{"formula": "rhombohedral VW3C2N2", "sg": "R-3m", "xc": "DFT (PBEsol)", "elastic constant C33 [GPa]": 488.3, "elastic constant C44 [GPa]": 200.5, "Poisson's ratio (Hill average)": 0.333, "longitudinal speed of sound in a polycrystal [km/s]": 6.330, "transverse speed of sound in a polycrystal [km/s]": 3.168, "elastic Debye temperature [K]": 495.1}
{"formula": "orthorhombic AlAuTa2", "sg": "Cmm2", "xc": "rev-vdW-DF2", "density of states within about 0.2 eV of the Fermi level [states/eV per atom]": 0.516, "mean Fermi velocity [10⁵ m/s]": 3.959}
{"formula": "tetragonal MoNaLiSe4", "sg": "I-4", "xc": "r2SCAN+D3(BJ)", "remark": "doubtful: it relaxed to a cell whose proportions differ from the given one's by over 8%", "mean electron mass [m_e]": 1.22}
{"formula": "BeZn2S3", "sg": "Imm2", "xc": "WC", "theoretical band gap [eV]": 2.75}
{"formula": "rhombohedral Al3GaInP5", "sg": "R3m", "xc": "DFT (r2SCAN)", "lowest optical phonon at the zone centre (negative if imaginary) [cm⁻¹]": 53.50, "mean lattice thermal conductivity at 300 K [W/(m K)]": 35.58, "lattice thermal conductivity across the c axis at 300 K [W/(m K)]": 45.76, "mean lattice thermal conductivity at 300 K with a single isotope of each element [W/(m K)]": 36.05}
{"formula": "hexagonal Ta4Sr2Ca3Ba3O18", "sg": "P-6", "xc": "MACE-MPA-0 (machine-learned potential)", "remark": "doubtful: the cell and its end members may not have kept one structure", "energy of mixing from Ba3SrTa2O9 and Ca3SrTa2O9 in the P63/m structure [meV/atom]": 33.52}
{"formula": "monoclinic SnHgNa2S3Te", "sg": "Cm", "xc": "DFT (r2SCAN)", "density [g/cm³]": 4.379, "mean distance to the nearest neighbour [Å]": 2.563, "lattice constant a [Å]": 8.234, "lattice constant b [Å]": 8.172, "lattice constant c [Å]": 7.224, "β of the conventional cell [°]": 113.2}
{"formula": "tetragonal Pb2ZrBaO6", "sg": "P4mm", "xc": "PBEsol0", "theoretical band gap [eV]": 2.37}
{"formula": "L10 CuAu", "xc": "DFT (r2SCAN)", "volume [Å³/atom]": 14.5, "measured": "volume 14.39 Å³/atom (diffraction)"}
{"formula": "rhombohedral MgSrSe2", "sg": "R-3m", "case": "under biaxial strain of +1.5% in the (0001) plane", "xc": "DFT (LDA)", "energy relative to the unstrained cell [meV/atom]": 3.305, "mean in-plane stress, positive in tension [GPa]": 1.482}
{"formula": "monoclinic Sc2Y2Se3S", "sg": "Pm", "xc": "hybrid DFT (HSE06)", "volume [Å³/atom]": 21.3}
{"formula": "hexagonal TiSe2 (titanium diselenide)", "sg": "P63mc", "case": "under biaxial strain of -1.6% in the (0001) plane", "xc": "optB88-vdW", "density of states within about 0.2 eV of the Fermi level [states/eV per atom]": 0.327, "energy relative to the unstrained cell [meV/atom]": 5.112, "mean in-plane stress, positive in tension [GPa]": -2.103}
{"formula": "orthorhombic Sc2AsSe", "sg": "Pmmn", "xc": "DFT (LDA)", "energy of formation [eV/atom]": -1.66}
{"formula": "triclinic LaSeO3F", "sg": "P-1", "case": "under uniaxial strain of -3% in the [001] direction", "xc": "SevenNet-0 (machine-learned potential)", "volume [Å³/atom]": 19.4}
{"formula": "monoclinic Ga3In3Sb2P4", "sg": "Cm", "xc": "DFT (PBEsol)", "shear modulus (Hill average) [GPa]": 32.72, "Young's modulus (Hill average) [GPa]": 83.42, "highest zone-centre vibration of the computed cell [cm⁻¹]": 340.9, "energy of mixing from InGaP2 and InGaSb2 in the Cm structure [meV/atom]": 40.77, "Poisson's ratio (Hill average)": 0.275, "Vickers hardness (empirical estimate) [GPa]": 4.940}
{"formula": "tetragonal Zr2GeTiO8", "sg": "I-4", "xc": "DD-RSH-CAM", "theoretical band gap [eV]": 6.20}
{"formula": "monoclinic Ag3Cu2", "sg": "C2/m", "xc": "rVV10", "remark": "doubtful: it includes the strain energy of another functional's geometry", "energy of formation [eV/atom]": 0.11}
{"formula": "tetragonal YLiS2", "sg": "I-42d", "xc": "GW (G0W0@r2SCAN)", "theoretical band gap [eV]": 4.72}
{"formula": "MgCN2", "sg": "C2/m", "xc": "hybrid DFT (HSE06)", "theoretical band gap [eV]": 5.05}
{"formula": "KRbNa2Se2", "sg": "P4mm", "xc": "DFT (PBEsol)", "remark": "doubtful", "hole mass (harmonic mean over directions) [m_e]": 1.191}
{"formula": "tetragonal PtMn2Ge", "sg": "P4/mmm", "case": "under uniaxial strain of -1.2% in the [100] direction", "xc": "optB86b-vdW+SOC", "net moment [μB/atom]": 1.52}
{"formula": "tetragonal Pt3P2", "sg": "P-4m2", "case": "in the Rh3P2 lattice", "xc": "hybrid DFT (HSE06)", "density of states within about 0.2 eV of the Fermi level [states/eV per atom]": 0.346}
{"formula": "triclinic InCu2BTe3Se", "sg": "P1", "xc": "hybrid DFT (HSE06)", "theoretical band gap [eV]": 1.52}
{"formula": "FeB-type manganese monoboride", "sg": "Pnma", "case": "under biaxial strain of +1% in the (100) plane", "xc": "DFT (r2SCAN)", "net moment [μB/atom]": 1.04, "measured": "unstrained MnB (Pnma): saturation moment per atom 0.96 μB"}
{"formula": "CuAgZnGeS4", "sg": "I-4", "xc": "DFT (r2SCAN)", "volume [Å³/atom]": 19.9}
{"formula": "hexagonal BBr3 (boron tribromide)", "sg": "P63/m", "case": "at 4 GPa", "xc": "HSE06+D3", "change in volume [%]": -29.29}
{"formula": "trigonal Al2SrC2", "sg": "P-3m1", "xc": "DFT (PBEsol)", "elastic constant C13 [GPa]": 48.60, "elastic constant C33 [GPa]": 256.9, "elastic constant C44 [GPa]": 100.9, "Poisson's ratio (Hill average)": 0.164, "longitudinal speed of sound in a polycrystal [km/s]": 8.143, "transverse speed of sound in a polycrystal [km/s]": 5.163}
{"formula": "tetragonal AcCsF4", "sg": "P4/mmm", "xc": "PBEsol+SOC", "remark": "without LO-TO splitting", "top optical phonon [cm-1]": 348}
{"formula": "rhombohedral InB4AsSb4", "sg": "R3m", "xc": "DFT (r2SCAN)", "energy of formation [eV/atom]": 0.29}
{"formula": "monoclinic Zn4S2SeTe", "sg": "Cm", "case": "in the Sn4S2SeTe lattice", "xc": "PET-OMAD-S (machine-learned potential)", "remark": "without LO-TO splitting", "top optical phonon [cm-1]": 333}
{"formula": "NaAgSe", "sg": "P63/mmc", "xc": "PET-MAD-S 1.6 (machine-learned potential)", "bulk modulus [GPa]": 34}
{"formula": "orthorhombic Ni5Cr", "sg": "Cmmm", "xc": "PBEsol+SOC", "net moment [μB/atom]": 0.28}